{"formula": "MoMn3AlAs4", "sg": "#6", "xc": "r2SCAN+rVV10", "formation energy from the elements [eV atom⁻¹]": -0.3}
{"formula": "MgAl2SiO6", "sg": "#166", "xc": "DFT (r2SCAN)", "net spin moment [μB per atom]": 0.0}
{"formula": "Bi2GaSnTe6", "sg": "#12", "xc": "r2SCAN+rVV10", "mass per unit volume [g cm⁻³]": 6.81, "energy above the convex hull of competing phases [meV per atom]": 48, "cohesive energy of the solid [eV atom⁻¹]": 2.91, "DOS(EF) [per eV per atom]": 0.07}
{"formula": "CaZn2O3", "sg": "Pmn21", "xc": "DFT (r2SCAN)", "volume per atom [Å^3/atom]": 13}
{"formula": "TiCuSi", "sg": "Pnma", "xc": "derived from VASP (r2SCAN) and from the RPA on formation and cohesion (on r2SCAN's orbitals)", "random-phase approximation energy of formation relative to the DFT value [eV atom⁻¹]": 0.08}
{"formula": "bismuth antimonide", "sg": "#166", "case": "start: HSE06", "xc": "G0W0 from HSE06 with spin-orbit coupling", "energy margin of the class assignment at the G0W0 level [eV]": 1.01, "signed inversion gap at the G0W0 level (negative when bands are inverted) [eV]": -1.80, "lasting inversion energy from one-shot GW [eV]": -1.01}
{"formula": "Ta4FeSi", "sg": "#124", "xc": "r2SCAN with spin-orbit coupling in second variation", "μ_orb of the most magnetic atom (r2SCAN) [Bohr magnetons]": 0.035}
{"formula": "(100) LaCo2 surface", "sg": "#141", "xc": "DFT (r2SCAN)", "work function Φ [eV]": 3.3}
{"formula": "YBiSnO6", "sg": "#102", "xc": "r2SCAN+rVV10", "volume per atom [Å^3/atom]": 13}
{"formula": "Ba2Sc2Se5", "sg": "#63", "xc": "DFT (r2SCAN)", "net spin moment [μB per atom]": 0.0}
{"formula": "InRuO3", "sg": "#2", "case": "spin polarisation off", "xc": "DFT (r2SCAN)", "volume per atom [Å^3/atom]": 12}
{"formula": "rubidium borohydride", "sg": "#137", "xc": "DFT (r2SCAN)", "net spin moment [μB per atom]": 0.0}
{"formula": "ScTiCo2", "sg": "#225", "xc": "DFT (r2SCAN)", "bulk elastic modulus [GPa]": 129}
{"formula": "barium chloride", "sg": "#194", "experimental value": "BaCl2 (Fm-3m): volume = 32.95 Å³/atom (diffraction)", "xc": "r2SCAN+rVV10", "volume per atom [Å^3/atom]": 27}
{"formula": "(211) NbVMn4 surface", "sg": "#216", "case": "spin polarisation off", "xc": "DFT (PBEsol)", "specific surface energy [J m⁻²]": 3.5}
{"formula": "Os12Ir5B17", "sg": "#187", "xc": "DFT (r2SCAN)", "volume per atom [Å^3/atom]": 10}